Simulation summary

r²SCAN+SOC run on ZrS (P4/nmm, #129) finished: volume = 18.0 Å³ per atom [observed: volume 19.88 Å³/atom (diffraction)]
DFT-r2SCAN run on PtW4Ta5 (P4/mmm, #123) finished: D(E) averaged from about 0.2 eV below to about 0.2 eV above E_F = 0.651 states/eV per atom
DFT-HSE06 run on ZrLa2CaO6(11-20) slab (R-3, #148), t_film = 11.9 Å finished: calculated energy gap = 4.76 eV
DFT-r2SCAN run on SrAgVO4 (P21/m), Mo substituting for V, 1 in 4 finished: ΔE_sub = 2.71 eV